First-principles data

formula & symmetry & system & measured & functional & volume [Å³/atom] \\
\hline
D022 NbAl3 & I4/mmm & at 5 GPa & - & PET-MAD-S 1.6 (machine-learned potential) & 15.2 \\
antifluorite Li$_{2}$Se & - & - & volume = 18.05 Å³/atom (diffraction) & DFT (PBEsol) & 17.5 \\